DFT results

Within r²SCAN, SrP4O11 (space group P2, No. 3) is found to have a calculated energy gap of 5.71 eV.
Li4CoNiN2 (space group P6/mmm, No. 191) was studied in r²SCAN, where its calculated energy gap equals 0.00 eV.
NaLiS (space group P-62m) was studied in r²SCAN, where its calculated energy gap equals 3.82 eV.
α-BiB3O6 was studied in HSE06, where its calculated energy gap equals 5.27 eV. Measurements on it find a band gap of 4.55 eV (single crystal).
La2MgZrO6 (space group Fm-3m, No. 225) was studied in G0W0 with spin-orbit coupling, where its calculated energy gap equals 4.45 eV.
Within r²SCAN, LaVOSe2 (space group C2/m, No. 12) is found to have a calculated energy gap of 0.00 eV.
Within r²SCAN, InPaF6 (space group P4_2/m, No. 84) is found to have a calculated energy gap of 1.87 eV.
Within PBE, Ir3Ge4Si3 (space group Im-3m, No. 229) is found to have a calculated energy gap of 0.00 eV.
NaBaSb (space group P6_3/mmc, No. 194) was studied in HSEsol, where its calculated energy gap equals 0.69 eV.
Li2ReO4 (space group Cmce, No. 64) was studied in r²SCAN, where its calculated energy gap equals 0.57 eV.
Within HSE06, KAgFe2Te4 (space group P2) is found to have a calculated energy gap of 1.17 eV.
LaScSe3 (space group Pnma) was studied in HSE06, where its calculated energy gap equals 2.25 eV.
Li7O2N (space group R3m, No. 160) was studied in HSE06, where its calculated energy gap equals 4.18 eV.
CdI2-type SnSe2 was studied in DD-RSH-CAM with spin-orbit coupling, where its calculated energy gap equals 1.37 eV. In the lab, SnSe2 (P-3m1) shows a band gap of 1.02 eV.
Within PBE, HoTl (space group Pm-3m, No. 221) (remark: 4f levels left out) is found to have a calculated energy gap of 0.00 eV.
CuGaI2 (space group I4/mcm) was studied in HSE06, where its calculated energy gap equals 1.11 eV.
Within HSE06, Li5AlO4 (space group Pmmn) is found to have a calculated energy gap of 6.79 eV.
BaBiO2I (space group Cmcm, No. 63) was studied in DD-r2SCANH with spin-orbit coupling, where its calculated energy gap equals 4.55 eV.
CuAu-type InGaAs2 was studied in HSE06, where its calculated energy gap equals 0.71 eV. Experimentally, Ga0.5In0.5As (alloy, F-43m) has a band gap of 0.81 eV.
K2SnBr6 (space group Pnnm, No. 58) was studied in HSE06, where its calculated energy gap equals 2.97 eV.
MgZn2P2 (space group P6_3mc, No. 186) was studied in r²SCAN, where its calculated energy gap equals 1.21 eV.
Within HSE06, Rb2ThF6 (space group P-62m) is found to have a calculated energy gap of 8.73 eV.
Sr4PCl5 (space group Immm) was studied in HSE06, where its calculated energy gap equals 2.72 eV.
PrScGe (space group I4/mmm) was studied in PBE (remark: 4f levels left out), where its calculated energy gap equals 0.00 eV.
Within PBE, LaScAl2O6 (space group C2/c, No. 15) is found to have a calculated energy gap of 4.67 eV.
Within r²SCAN, Ni3Sn-type LaAl3 is found to have a calculated energy gap of 0.00 eV.
Ta3SI7 (space group P3m1, No. 156) was studied in DD-r2SCANH with spin-orbit coupling, where its calculated energy gap equals 1.38 eV.
Within HSE06, Ba4Fe3HfO12 (space group Cm, No. 8) is found to have a calculated energy gap of 2.16 eV.
BaAgBi (space group P-6m2, No. 187) was studied in r²SCAN, where its calculated energy gap equals 0.00 eV.
Within PBE0, CaBeCl4 (space group I4_1/a, No. 88) is found to have a calculated energy gap of 7.57 eV.
Within HSEsol, Tl2HfCl6 (space group Fm-3m) is found to have a calculated energy gap of 4.99 eV.
Cu3BeI5 (space group C222, No. 21) was studied in HSE06, where its calculated energy gap equals 3.43 eV.